First-principles data

1. Ba3 Nb2 O9 Sr1 (space group P-3m1): r2SCAN+D3(BJ) mean atomic volume 15.5 Å^3/atom [experiment: Ba3 Nb2 O9 Sr1 (P63/mmc): volume = 16.33 Å³/atom (diffraction)]
2. Al1 Co3 W2 (space group Cmmm), biaxially strained by -1.2% in the (001) plane: EAM (force field) (remark: doubtful: it relaxed to a cell whose proportions differ from the given one's by over 8%; without LO-TO splitting) ω_max(Γ) 316 1/cm